Computed values

Q: What does B3LYP give for O'3-NaNiO2 [C2/m]?
A: The net magnetization is 0.25 Bohr magnetons per atom.

Q: What does r2SCANh give for UO [Fm-3m, No. 225]?
A: The net magnetization is 1.10 Bohr magnetons per atom.

Task: estimate the revTPSS result for AlAs (remark: without LO-TO splitting).
Answer: highest-frequency Γ mode without LO–TO splitting 351 cm⁻¹
When AlAs (F-43m) is measured, the highest zone-centre phonon is 363 cm⁻¹ (zinc blende, Raman).

Q: What does r2SCAN+D3 give for CsCl-type ScRu?
A: The average volume per atom is 16.0 Å^3/atom.
When it is measured, the volume is 16.43 Å³/atom (diffraction).

Task: estimate the PBE+D3 result for CaV2O6 [C2/m, No. 12].
Answer: average volume per atom 13.9 Å^3/atom

Q: What does LDA give for chalcopyrite TlCuSe2?
A: The a-axis lattice constant is 5.778 angstrom and the c-axis length is 11.623 angstrom.
As measured, it has a = 5.844, c = 11.65 Å (chalcopyrite, L.T., 298 K).

Task: estimate the LDA result for Ba3Cr2O8 [R-3m, No. 166].
Answer: a-axis lattice constant 5.600 angstrom and c-axis length 21.019 angstrom
Measurements on it find a = 5.757, c = 21.388 Å (diffraction).

Task: estimate the PBE0 result for Bi2Ga4O9 [Pbam].
Answer: average volume per atom 13.1 Å^3/atom
In experiments on it, the volume is 12.96 Å³/atom (diffraction).

Q: What does AM05 give for KB3O5 [P2_1/c, No. 14]?
A: The average volume per atom is 12.4 Å^3/atom.

Task: estimate the MS2 result for Pb3Bi2S6 [Cmcm].
Answer: rigidity modulus μ of the isotropic aggregate 12.5 GPa, isotropic Young's modulus 34.9 GPa, orientation-averaged Poisson's ratio 0.391, elastic stiffness c11 95.4 GPa, elastic stiffness c12 41.1 GPa and elastic stiffness c13 31.3 GPa

Q: What does LAK give for SbO2 [Pna21]?
A: The average volume per atom is 13.5 Å^3/atom.
Experimentally, SbO2 (Pna21) has a volume of 12.81 Å³/atom (diffraction).

Task: estimate the r2SCANh result for TiOCl [Pmmn, No. 59].
Answer: rigidity modulus μ of the isotropic aggregate 21.2 GPa, isotropic Young's modulus 51.3 GPa, orientation-averaged Poisson's ratio 0.210, elastic stiffness c11 95.0 GPa, elastic stiffness c12 28.2 GPa and elastic stiffness c13 7.8 GPa

Task: estimate the revTPSS result for monoclinic ZrO2 [P21/c].
Answer: a-axis lattice constant 5.140 angstrom, b-axis length 5.262 angstrom, c-axis length 5.301 angstrom and unit-cell angle β 99.19 °
Experimentally, ZrO2 (P21/c) has a = 5.148, b = 5.203, c = 5.316 Å (on the paper's own axes).

Q: What does GGA-PBEsol give for ReB4 [P6_3/mmc, No. 194]?
A: The elastic stiffness c33 is 1042 GPa, the elastic stiffness c44 is 189 GPa and the elastic stiffness c66 is 226 GPa.

Task: estimate the RPBE result for Ba4Cu3Ge20 [Pm-3n].
Answer: a-axis lattice constant 10.925 angstrom
Measurements on it find a = 10.676 Å (diffraction).

Q: What does GGA-PBE give for normal spinel MgAl2O4?
A: The rigidity modulus μ of the isotropic aggregate is 97.2 GPa, the isotropic Young's modulus is 247 GPa, the orientation-averaged Poisson's ratio is 0.272, the elastic stiffness c11 is 255 GPa, the elastic stiffness c12 is 144 GPa and the elastic stiffness c13 is 144 GPa.
In the lab, MgAl2O4 (Fd-3m) shows a shear modulus of 107 GPa (cubic, 293 K, polycrystal average from single-crystal data), a Young's modulus of 240 GPa (spinel, ceramic, sintered, 3-10% porosity), a Poisson's ratio of 0.26 (spinel, polycrystal), a C11 of 279 GPa (cubic, single crystal) and a C12 of 154 GPa (spinel, single crystal, 298 K, adiabatic).